{"compound": "ScHgIn", "space_group": "P63/mmc", "method": "r2SCAN", "cell volume per atom [Å3/atom]": 22}
{"compound": "WMo2N6", "space_group": "I41/amd", "method": "r2SCAN", "cell volume per atom [Å3/atom]": 25}
{"compound": "Sc₃Se₅", "space_group": "C2/m", "method": "r2SCAN+rVV10", "cell volume per atom [Å3/atom]": 24}
{"compound": "RuNb₂Te₆", "space_group": "C2/m", "method": "r2SCAN+rVV10", "cell volume per atom [Å3/atom]": 26}
{"compound": "Y2TiAl", "space_group": "Immm", "method": "r2SCAN", "cell volume per atom [Å3/atom]": 26}
{"compound": "GeW₂O₇", "space_group": "P1̄", "method": "r2SCAN", "cell volume per atom [Å3/atom]": 13}
{"compound": "SnTa₄As₅", "space_group": "Cm", "method": "r2SCAN+rVV10", "cell volume per atom [Å3/atom]": 19}
{"compound": "V₂ScGe", "space_group": "I4₁/amd", "method": "r2SCAN", "cell volume per atom [Å3/atom]": 16}
{"compound": "Mn3Zn2Ge5", "space_group": "P212121", "method": "r2SCAN", "cell volume per atom [Å3/atom]": 16}
{"compound": "Ni₂Sb₂Te₅", "space_group": "P3m1", "method": "r2SCAN+rVV10", "cell volume per atom [Å3/atom]": 25}
{"compound": "Ta₂AuCuSe₅", "space_group": "P2/m", "method": "r2SCAN+rVV10", "cell volume per atom [Å3/atom]": 23}
{"compound": "Ag₂PdMo", "space_group": "P2₁/m", "method": "r2SCAN", "cell volume per atom [Å3/atom]": 16}
{"compound": "T2-MgAl2C2", "space_group": "P-3m1", "method": "r2SCAN+rVV10", "cell volume per atom [Å3/atom]": 11, "measured": "volume = 11.49 Å³/atom (298 K, diffraction)"}
{"compound": "Sc2Ti7Mo3N15", "space_group": "C2/m", "system": "no spin", "method": "r2SCAN", "cell volume per atom [Å3/atom]": 10}
{"compound": "Mo₅O₁₄Cl₂", "space_group": "Cm", "method": "r2SCAN+rVV10", "cell volume per atom [Å3/atom]": 15}
{"compound": "UIn₂O₆", "space_group": "P321", "method": "r2SCAN+rVV10", "cell volume per atom [Å3/atom]": 13}
{"compound": "GeMo₂N₄", "space_group": "Pmn2₁", "method": "r2SCAN", "cell volume per atom [Å3/atom]": 11}
{"compound": "Sr₂S", "space_group": "P3̄m1", "system": "spin polarisation off", "method": "r2SCAN", "cell volume per atom [Å3/atom]": 37}
{"compound": "Nb₇TaAl₈O₃₂", "space_group": "P2", "method": "r2SCAN", "cell volume per atom [Å3/atom]": 10}
{"compound": "CoNiO₃", "space_group": "R3c", "method": "r2SCAN+U+rVV10", "cell volume per atom [Å3/atom]": 9}
{"compound": "Bi₅Ga₃", "space_group": "I4/mmm", "method": "r2SCAN+rVV10", "cell volume per atom [Å3/atom]": 28}
{"compound": "Ca2Ni2O5", "space_group": "Pbam", "method": "r2SCAN", "cell volume per atom [Å3/atom]": 11}
{"compound": "CF4", "space_group": "I-42m", "method": "r2SCAN+rVV10", "cell volume per atom [Å3/atom]": 12, "measured": "CF4 (C2/c): volume = 13.32 Å³/atom (diffraction)"}
{"compound": "V₂NiO₄", "space_group": "Imma", "method": "r2SCAN+U", "cell volume per atom [Å3/atom]": 11}
{"compound": "C₃Sb₄", "space_group": "P3̄m1", "method": "r2SCAN+rVV10", "cell volume per atom [Å3/atom]": 23}
{"compound": "Os₅Mo₂Th₃", "space_group": "R3̄m", "method": "r2SCAN", "cell volume per atom [Å3/atom]": 19}
{"compound": "PdCu₃SbSe₅", "space_group": "P2₁2₁2₁", "method": "HSE06+D3", "cell volume per atom [Å3/atom]": 20}
{"compound": "Zn2Nb2Se5", "space_group": "P3", "method": "r2SCAN+rVV10", "cell volume per atom [Å3/atom]": 22}
{"compound": "technetium(VI) oxide", "space_group": "Pnma", "method": "r2SCAN", "cell volume per atom [Å3/atom]": 13}
{"compound": "Ni₂YF₇", "space_group": "P2₁2₁2₁", "method": "r2SCAN+U", "cell volume per atom [Å3/atom]": 11}
{"compound": "NiSi₂Se₅F", "space_group": "P1̄", "method": "r2SCAN+rVV10", "cell volume per atom [Å3/atom]": 23}
{"compound": "CuZr₂Si", "space_group": "Pnma", "method": "r2SCAN", "cell volume per atom [Å3/atom]": 18}